At the PET-MAD-S 1.6 (machine-learned potential) level, Sr2N [R-3m] shows an atomic volume of 29.3 Å^3/atom. According to revPBE, Pd2CoCuIn8 [P422] has an atomic volume of 21.2 Å^3/atom. As measured, PbSe (Fm-3m) has a volume of 28.67 Å³/atom (298 K, diffraction). At the GGA-PBE level, rock-salt PbSe [Fm-3m] shows an atomic volume of 30.0 Å^3/atom. According to GGA-PBE, Nb2TaN3 [Amm2] has an atomic volume of 10.9 Å^3/atom. At the MACE-MPA-0+D3(BJ) (machine-learned potential) level, Mo3SeS5 [Cm] shows an atomic volume of 18.0 Å^3/atom. In the lab, PtSi (Pnma) shows a volume of 14.95 Å³/atom (diffraction). According to GGA-PBE, MnP-type PtSi has an atomic volume of 15.4 Å^3/atom. At the r²SCAN level, NbVO4 [F222] shows an atomic volume of 12.2 Å^3/atom. At the WC level, Si2CGe [P3m1] shows an atomic volume of 15.3 Å^3/atom.